Calculations on hafnium silicate [#141] (+4.5% shear strain between [110] and [001]) with SCAN yield a calculated band gap of 5.86 eV. Experiment gives unstrained HfSiO4 (amorphous) a band gap of 6.0 eV.

Calculations on barium diselenide [#140] (on the lattice of CaSe2) with AM05 yield a calculated band gap of 0.80 eV.

Calculations on Ti3NbAl2 [#164] with hybrid DFT (HSE06) yield a calculated band gap of 0.00 eV.

With hybrid DFT (HSE06), we obtain for Y2CoZnC [P4/mmm] a calculated band gap of 0.00 eV.

With hybrid DFT (HSE06), we obtain for CuAl3P2Se2 [#115] a calculated band gap of 1.94 eV.

With hybrid DFT (HSE06), we obtain for BaPbCdO2Cl2 [#8] (on the lattice of SrPbCdO2Cl2) a calculated band gap of 3.91 eV.

Calculations on LaAuCdSb2 [#156] (on the lattice of LaAuZnSb2) with hybrid DFT (HSE06) yield a calculated band gap of 0.48 eV.

Calculations on Zn4InGaO7 [#194] (+1.2% biaxial strain in the (0001) plane) with hybrid DFT (HSE06) yield a calculated band gap of 2.76 eV. As measured, Zn4InGaO7 (amorphous) has an optical gap of 2.85 eV (298 K, nominal target composition, film Zn content differs, Tauc plot).

With WC, we obtain for Al6As5Sb [#156] (+3% biaxial strain in the (0001) plane, other dimensions held) a calculated band gap of 0.52 eV.

With hybrid DFT (HSE06), we obtain for Sr6Ag3AlSn2 [#5] (-1% uniaxial strain along [001]) a calculated band gap of 0.00 eV.

Calculations on VWCN [#6] (on the lattice of TaWCN) with DFT-PBEsol yield a calculated band gap of 0.00 eV.

With DFT (LDA), we obtain for NaCsSeO4 [#82] a calculated band gap of 3.85 eV.

With HSEsol, we obtain for Ba2Au [#166] a calculated band gap of 0.00 eV.

With DFT-PBEsol, we obtain for ZnHgTi2O6 [#146] (+2.4% uniaxial strain along [0001], other dimensions held) a calculated band gap of 2.28 eV.

Calculations on CaZnGa2Si [#44] with HSE12+SOC yield a calculated band gap of 0.00 eV.

With HSE03, we obtain for LiCaAs [#194] a calculated band gap of 1.54 eV.

With hybrid DFT (HSE06), we obtain for Ag2ZnSiTe4 [#121] a calculated band gap of 0.96 eV.

With SCAN, we obtain for BaHfN2 [P4/nmm] a calculated band gap of 1.60 eV. Measurements on BaHfN2 (P4/nmm) find a band gap of 2.17 eV (polycrystal, optical absorption edge).

With WC, we obtain for ScAlGa [#63] a calculated band gap of 0.00 eV.

With hybrid DFT (HSE06), we obtain for AuCdGaTe3 [#1] a calculated band gap of 0.24 eV.

Calculations on cubic indium nitride (+0.8% biaxial strain in the (001) plane) with hybrid DFT (HSE06) yield a calculated band gap of 0.48 eV. Experiment gives unstrained InN (zincblende, F-43m) a band gap of 0.61 eV (direct).

Calculations on RbAlSbH [#156] with DFT (LDA) yield a calculated band gap of 1.80 eV.

With HISS+SOC, we obtain for beryllium telluride [#136] (-2% uniaxial strain along [110]) a calculated band gap of 2.49 eV. In experiments on unstrained BeTe (F-43m), the band gap is 2.8 eV (indirect).

Calculations on Ba2WO5 [#15] with hybrid DFT (HSE06) yield a calculated band gap of 3.92 eV. Experimentally, Ba2WO5 (Pnma) has a band gap of 3.9 eV (powder, UV-vis diffuse reflectance).

Calculations on B20 RuGe [#198] (+2% uniaxial strain along [111], other dimensions held) with evGW@r2SCAN (remark: doubtful) yield a calculated band gap of 0.28 eV. When unstrained RuGe (B20 cubic, P213) is measured, the band gap is 0.15 eV (ceramic, electrical resistivity).

With optB88-vdW, we obtain for Ni7Hg [#225] a calculated band gap of 0.00 eV.

Calculations on In3Al2P2Bi3 [#160] with DFT-PBEsol yield a calculated band gap of 0.00 eV.

Calculations on CuPdP [#216] with vdW-DF-cx yield a calculated band gap of 0.00 eV.

With M06-2X, we obtain for Li2MgHgF6 [#146] a calculated band gap of 8.57 eV.

Calculations on MgHg3TeSe3 [#8] with GW (G0W0@r2SCAN) yield a calculated band gap of 0.63 eV.

With hybrid DFT (HSE06), we obtain for In3Ga2Tl2P7 [#160] a calculated band gap of 0.73 eV.

Calculations on Li2ThGeSe2S2 [#10] with hybrid DFT (HSE06) yield a calculated band gap of 1.40 eV.